formula; space group; case; method; remark; result; expt.
LiN3; C2/m; -; HSE06, Reuss's bound, as under hydrostatic pressure; -; bulk modulus B_0 29 GPa; bulk modulus 19.1 GPa (equation of state)
LB4 (Li2B4O7); #110; -; optB88-vdW; -; atomic volume 9 Å³ per atom; volume 8.89 Å³/atom (diffraction)
1T-vanadium(IV) selenide; -; -; r2SCAN; -; atomization energy per atom 4.08 eV atom⁻¹; -
mullite-type Bi2Fe4O9; -; -; HSEsol; in its own antiferromagnetic order; net magnetic moment μ 0.0 μB/atom; -
brucite (MDH); -; -; PBE; -; calculated minimum direct energy gap 4.15 eV; -
Na2Mg(CO3)2; #148; -; MS2; -; calculated E_gap 5.2 eV; -
zircon-type gadolinium orthovanadate; -; -; revPBE+D3; -; "elastic stiffness constant C33 283 GPa; elastic stiffness constant C44 42.1 GPa; elastic stiffness constant C66 12.1 GPa"; -
Cd4P2I3; #61; -; HSE06+D3; -; calculated minimum direct energy gap 2.48 eV; -
Bi4GeTe7; #164; -; HSE06; -; "unit-cell parameter a 4.361 Å; c 25.281 Å"; a = 4.352, c = 23.925 Å (hexagonal)
cubic cobaltosic oxide; -; -; PBE+U; the highest polar mode's; zone-center transverse-optic mode frequency ω_TO 636 cm-1; -
sodium lutetium sulfide (NaLuS2); #166; -; rev-vdW-DF2; -; ΔE_f -1.9 eV atom⁻¹; -
MoPt2-type VPt2; -; -; vdW-DF-cx; -; V spin magnetic moment m_s 0.00 μB; -
wurtzite AlN; P63mc; on the r2SCAN structure; r²SCAN with independent particles and r²SCAN's gap, at 589 nm; -; "index of refraction (n) 2.09; refractive index anisotropy (Δn) 0.0456"; refractive index 2.15 (wurtzite, 300 K, infrared)
zinc-blende InP; F-43m; -; HSE06; -; ΔE_f -0.3 eV atom⁻¹; formation enthalpy -88.7 kJ/mol (298 K)
CuMnO2; #12; -; SCAN; -; "polycrystalline shear modulus G 44.7 GPa; E_iso 120 GPa; Poisson coefficient ν in the isotropic approximation 0.347; elastic stiffness constant C11 131 GPa; elastic stiffness constant C12 61.6 GPa; elastic stiffness constant C13 94.0 GPa"; -
sylvanite (AgAuTe4); -; -; LAK; -; "polycrystalline shear modulus G 14.4 GPa; E_iso 36.6 GPa; Poisson coefficient ν in the isotropic approximation 0.272; elastic stiffness constant C11 50.5 GPa; elastic stiffness constant C12 19.1 GPa; elastic stiffness constant C13 20.8 GPa"; -
B4 zinc monoxide; -; -; revTPSS; -; "unit-cell parameter a 3.260 Å; c 5.240 Å"; a = 3.25, c = 5.206 Å (wurtzite, powder, biosynthesised at pH 12, crystallite size about 15 nm, X-ray diffraction)
cubic sodium chlorate; -; -; r2SCAN; -; "elastic stiffness constant C33 58.5 GPa; elastic stiffness constant C44 12.8 GPa; elastic stiffness constant C66 12.8 GPa"; C44 11.7 GPa (single crystal, 293 K, ultrasonic)
KF; Fm-3m; -; r²SCANh; -; total (electronic + ionic) dielectric constant 5; static permittivity 5.5 (NaCl type, infrared reflectivity oscillator fit)
spinel cadmium selenochromite; #227; -; B3LYP; -; Debye temp. 273 K; Debye temperature 360 K (spinel, 90 K)
Ti2InC; #194; -; rVV10; without LO-TO splitting; maximum zone-center phonon frequency (no LO-TO splitting) 610 cm-1; -
c-boron nitride; -; -; optB88-vdW; -; "polycrystalline shear modulus G 382 GPa; E_iso 854 GPa; Poisson coefficient ν in the isotropic approximation 0.117; elastic stiffness constant C11 782 GPa; elastic stiffness constant C12 166 GPa; elastic stiffness constant C13 166 GPa"; shear modulus 399 GPa (zincblende, single crystal, Brillouin scattering), Young's modulus 890 GPa (cubic), Poisson's ratio 0.12 (cubic), C11 820 GPa, C12 190 GPa (cubic (c-BN))
NaBa2Cu3S5; #12; -; B3LYP; -; calculated E_gap 2.0 eV; -
indium monoantimonide-I; -; on the r2SCAN+rVV10 structure; B3LYP; -; calculated minimum direct energy gap 0.44 eV; band gap 0.23 eV (zinc blende, literature experimental data extrapolated to 0 K)
Y2Mo4O15; #14; -; PBE; -; atomic volume 17 Å³ per atom; volume 15.79 Å³/atom (293 K, diffraction)
Bi3O4Cl; #15; -; r2SCAN; -; atomization energy per atom 3.76 eV atom⁻¹; -
rock-salt PbSe; Fm-3m; -; HSE06+D3; without LO-TO splitting; maximum zone-center phonon frequency (no LO-TO splitting) 57 cm-1; zone-centre TO phonon 44 cm⁻¹ (300 K)
spinel cobalt(II) chromite; #227; -; HSEsol; -; net magnetic moment μ 0.4 μB/atom; saturation moment per atom 0.0257 μB (spinel, 0 K)
BaCu2GeS4; #152; -; r2SCAN; -; atomization energy per atom 4.16 eV atom⁻¹; -
Tl4CdI6; #128; -; vdW-DF-cx; -; atomic volume 36 Å³ per atom; volume 37.16 Å³/atom (293 K, diffraction)
rhombohedral diantimony tritelluride; #166; -; optB86b-vdW; -; "elastic stiffness constant C33 41.6 GPa; elastic stiffness constant C44 29.0 GPa; elastic stiffness constant C66 28.5 GPa"; -
TaMn2 Laves phase; -; -; r²SCAN0; in its own antiferromagnetic order; net magnetic moment μ 0.0 μB/atom; -